When Mn$_2$CrGaO$_6$ [R3] is calculated with PET-OMat-S (machine-learned potential), the average volume per atom is 10.5 A^3/atom. We ran PET-OMat-S (machine-learned potential) on W$_2$Ru$_5$Co [Amm2] and found that its average volume per atom is 13.9 A^3/atom. When Zr2PdMn3Al2 [P3m1] (no spin) is calculated with HSE06, the average volume per atom is 15.6 A^3/atom. When Ti3Co3Ge2Si [P-62m] (-1% uniaxial strain along [11-20]) is calculated with PET-OMat-S (machine-learned potential), the average volume per atom is 13.4 A^3/atom. When K$_2$RuI$_6$ [Fm-3m] is calculated with PBEsol, the average volume per atom is 36.4 A^3/atom. We ran HSE06 on Na2ZrSeO6 [R-3] (+1% biaxial strain in the (0001) plane) and found that its average volume per atom is 11.1 A^3/atom. When C$_2$HgN$_2$ [I-42d] is calculated with HSE06+D3, the average volume per atom is 20.9 A^3/atom. Measurements on it find a volume of 20.90 Å³/atom (diffraction). We ran PBEsol on Cd$_3$ZnS$_2$Te$_2$ [R3m] ((0001) in-plane biaxial strain of -0.5%) and found that its average volume per atom is 27.5 A^3/atom. When cubic Laves phase UIr$_2$ is calculated with PBEsol, the average volume per atom is 17.1 A^3/atom. Experiment gives it a volume of 17.64 Å³/atom (diffraction). We ran MACE-MPA-0 (machine-learned potential) on InPb2 [I4/mmm] and found that its average volume per atom is 30.2 A^3/atom. We ran MS0 on VMo$_2$ [P-3m1] and found that its average volume per atom is 14.8 A^3/atom. We ran HSE06+D3 on cinnabar (HgS) [P3$_2$21] (0.5 GPa) and found that its average volume per atom is 24.6 A^3/atom. Experimentally, HgS (P3221) at ambient pressure has a volume of 23.55 Å³/atom (diffraction). When CrB-type ScSi [Cmcm] (8 GPa) is calculated with PBEsol, the average volume per atom is 16.6 A^3/atom. We ran r2SCAN on RhCo$_3$Al$_4$ [P4/mmm] and found that its average volume per atom is 11.8 A^3/atom. We ran PET-OMat-S (machine-learned potential) on LaNiNb$_2$O$_7$Br [P4/mmm] and found that its average volume per atom is 15.4 A^3/atom. When Pd$_2$AsTe$_3$ [P-3m1] is calculated with rev-vdW-DF2, the average volume per atom is 24.2 A^3/atom. We ran r2SCAN on WPt$_5$ [P4/mmm] (4 GPa) and found that its average volume per atom is 15.2 A^3/atom. We ran PBEsol on LiKPb$_2$Cl$_6$ [R3] and found that its average volume per atom is 28.7 A^3/atom. We ran PBEsol on MgMn$_2$SiO$_6$ [R3] (remark: not the ground state) and found that its average volume per atom is 9.5 A^3/atom. We ran PET-MAD-S 1.6+D3(BJ) (machine-learned potential) on C$_6$H$_6$O$_7$ [P2$_1$2$_1$2$_1$] and found that its average volume per atom is 9.2 A^3/atom. As measured, C6H6O7 (P212121) has a volume of 9.64 Å³/atom (292 K, diffraction). When LaNi2Ge [Cmcm] (-1.6% biaxial strain in the (001) plane) is calculated with CHGNet 0.3.0 (machine-learned potential), the average volume per atom is 17.8 A^3/atom. When Cu$_2$Te [C2/m] is calculated with r²SCAN+D3(BJ), the average volume per atom is 18.4 A^3/atom. When SrLi2Au2Al2 [R-3m] is calculated with PET-OMat-S (machine-learned potential), the average volume per atom is 21.2 A^3/atom. We ran r2SCAN on Ga$_7$AlN$_4$P$_4$ [P3m1] and found that its average volume per atom is 15.6 A^3/atom. We ran r²SCAN+rVV10 on C18H4F4N4S4 [P-1] (at 3 GPa) and found that its average volume per atom is 10.4 A^3/atom. In experiments on C18H4F4N4S4 (P-1) at ambient pressure, the volume is 12.15 Å³/atom (93 K, diffraction). When YAu$_4$Ag$_2$ [I4/mmm] is calculated with PET-MAD-S 1.6 (machine-learned potential), the average volume per atom is 19.5 A^3/atom. When ScTaMo$_4$ [C2/m] is calculated with PET-OMat-S (machine-learned potential), the average volume per atom is 16.8 A^3/atom. We ran r²SCAN+rVV10 on NiCl$_3$ [R-3] and found that its average volume per atom is 20.5 A^3/atom. We ran PET-OMat-S (machine-learned potential) on CsNa$_2$As [Fm-3m] and found that its average volume per atom is 29.7 A^3/atom. When ordered Cd$_{0.75}$Hg$_{0.25}$Te [Pm-3m] is calculated with HSE06, the average volume per atom is 28.0 A^3/atom. We ran MACE-MPA-0+D3(BJ) (machine-learned potential) on NS$_2$ [P4$_2$nm] (2 GPa) and found that its average volume per atom is 17.8 A^3/atom. We ran PET-OMAD-S (machine-learned potential) on Bi2Si3O9 [P63/m] (+1.2% uniaxial strain along [1-100]) and found that its average volume per atom is 13.8 A^3/atom.